First-principles data

Calculations on Ga substituting for Zr (next to 3 S and 3 Se) in ZrSSe (P1) (1 in 12) with rVV10 yield a lattice constant a of 6.545 Å, a cell parameter along the b axis of 7.106 Å, a lattice parameter c of 7.089 Å, a mean dopant–neighbour distance over the 6 closest atoms of 2.787 Å and a volume change per atom of -0.060 %.
Calculations on a (101)-oriented film of HfO2 (≈9-Å-thick layer) with PBEsol yield a lattice constant a of 3.565 Å, a cell parameter along the b axis of 6.259 Å, a mean nearest-neighbour (NN) spacing of 2.064 Å and a height difference Δz between the highest and lowest atoms of 7.406 Å.
With PBE, we obtain for Al2PSb (Cm) a lattice constant a of 13.69 Å, a cell parameter along the b axis of 4.143 Å, a lattice parameter c of 7.189 Å, a crystallographic density Dx of 3.419 g/cc, a mean nearest-neighbour (NN) spacing of 2.464 Å and a ∠(a, c) of the conventional cell of 100.1 degrees.
With PBE, we obtain for Li3As (Fm-3m, No. 225) a lattice constant a of 6.154 Å, a crystallographic density Dx of 2.728 g/cc, a mean nearest-neighbour (NN) spacing of 2.665 Å and a closest atom–atom distance of 2.665 Å. In experiments on it, a = 6.214 Å (powder X-ray diffraction). In experiments on Li3As (Na3As type, P63/mmc), the density is 2.42 g/cm³.
Calculations on Cu substituting for Pd in PdS2 (Pbca) (1 in 8) with PBE+D3(BJ) yield a lattice constant a of 5.583 Å, a cell parameter along the b axis of 5.625 Å, a lattice parameter c of 6.685 Å, a mean dopant–neighbour distance over the 4 closest atoms of 2.352 Å and a volume change per atom of -3.932 %.
Calculations on ZrTiSi4 (C2/m, No. 12) with PBEsol yield a lattice constant a of 15.74 Å, a cell parameter along the b axis of 3.607 Å, a lattice parameter c of 7.217 Å, a crystallographic density Dx of 4.587 g/cc, a mean nearest-neighbour (NN) spacing of 2.515 Å and a ∠(a, c) of the conventional cell of 117.3 degrees.
Calculations on Sr3CdGe4Si (Cm, No. 8) with PBEsol yield a lattice constant a of 12.16 Å, a cell parameter along the b axis of 4.278 Å, a lattice parameter c of 8.892 Å, a crystallographic density Dx of 5.262 g/cc, a mean nearest-neighbour (NN) spacing of 2.766 Å and a ∠(a, c) of the conventional cell of 108.8 degrees.
Calculations on Mg7Al (P-6m2, No. 187) with PBEsol yield a lattice constant a of 6.247 Å and a lattice parameter c of 5.102 Å.